DFT results

According to mTASK, chalcopyrite cadmium tin arsenide (biaxial ε∥ = +0.75%, (110) plane) has an onset of strong absorption (10 per μm) of 1.807 eV, a reflectance at 589 nm of 36.05 %, a refractive index at 589 nm of 3.776, an extinction coefficient at 589 nm of 0.899, a refractive index at 193 nm of 1.702 and an extinction coefficient at 193 nm of 2.243. As measured, unstrained CdSnAs2 (I-42d) has a refractive index of 3.7 (experimental value quoted from a compilation). At the r²SCAN level, MnIr3Al2 in P-3m1 (spins parallel) shows a volume of 14 Å³/atom. According to r²SCAN, the Sc-Ag-In compound ScAgIn2 in Pm-3m has a calculated band gap of 0.0 eV. At the rev-vdW-DF2 level, Ti2Co5NiAl4 in I4/mmm (remark: doubtful: it includes the strain energy of another functional's geometry) shows a formation energy of -0.6 eV/atom. At the r2SCAN-L level, hafnium tantalum vanadium silicide (Hf2TaVSi4) in Pmm2 (remark: doubtful: it includes the strain energy of another functional's geometry) shows a formation energy of -0.2 eV/atom. According to r²SCAN, BaSrAgP in F-43m has an onset of strong absorption (10 per μm) of 0.875 eV, a reflectance at 589 nm of 27.90 %, a refractive index at 589 nm of 2.574, an extinction coefficient at 589 nm of 1.228, a refractive index at 193 nm of 1.225 and an extinction coefficient at 193 nm of 1.734. According to r2SCAN-L, TiPd austenite (under 5 GPa) has a volume of 15 Å³/atom. In experiments on TiPd (Pm-3m) at ambient pressure, the volume is 16.08 Å³/atom (diffraction). According to PET-OMat-S (machine-learned potential), Ba6SbP5 in P31m has an elastic constant C44 of 15.56 GPa, a Poisson's ratio (Hill average) of 0.316, a longitudinal speed of sound in a polycrystal of 3.436 km/s, a transverse speed of sound in a polycrystal of 1.781 km/s and an elastic Debye temperature of 180.3 K. At the SG4 level, Hf2Ta2C3 in C2/m shows a density of states within about 0.2 eV of the Fermi level of 0.283 states/eV per atom. According to r²SCAN, titanium ruthenium palladium silicide (TiRuPd2Si5) in P3m1 has a density of 5.858 g/cm³, a mean distance to the nearest neighbour of 2.458 Å, a lattice constant a of 3.993 Å, a lattice constant c of 10.31 Å and a mean distance from the Pd site to its 8 nearest neighbours of 2.509 Å. At the r²SCAN level, titanium aluminum boride (TiAlB4) in P6/mmm (biaxial ε∥ = -1.5%, (11-20) plane) shows a lattice constant a of 2.970 Å, a lattice constant c of 12.87 Å, a density of 3.955 g/cm³, a mean distance to the nearest neighbour of 1.913 Å, a shortest distance from B to its first shell of neighbours of 1.710 Å and a longest distance from B to its first shell of neighbours of 1.729 Å. At the optB88-vdW level, TiHfZrTaSe8 in Cm (under 4 GPa) shows a density of states within about 0.4 eV of the Fermi level of 0.358 states/eV per atom. At the BEEF-vdW level, tungsten cobalt gallium sulfide (W4CoGaS8) in F-43m (using the Cr4CoGaS8 cell parameters) shows a density of states within about 0.4 eV of the Fermi level of 0.526 states/eV per atom. According to GGA-PBEsol, titanium nickel germanide (TiNi6Ge6) in P6/mmm has a transverse speed of sound in a polycrystal of 3.043 km/s and an elastic Debye temperature of 432.7 K. According to GGA-PBEsol, TiFe2Zn in P4/mmm (remark: doubtful) has an elastic constant C12 of 130.7 GPa, an elastic constant C13 of 124.7 GPa, an elastic constant C33 of 291.4 GPa, an elastic constant C44 of 78.89 GPa, a largest spin moment on one atom of 1.580 μB and a Poisson's ratio (Hill average) of 0.318. According to r²SCAN, ZrCo6Ge4Si2 in P-6m2 (biaxial ε∥ = +2%, (0001) plane) has a density of states within about 0.4 eV of the Fermi level of 0.573 states/eV per atom, an energy relative to the unstrained cell of 10.35 meV/atom and a mean in-plane stress, positive in tension of 6.511 GPa.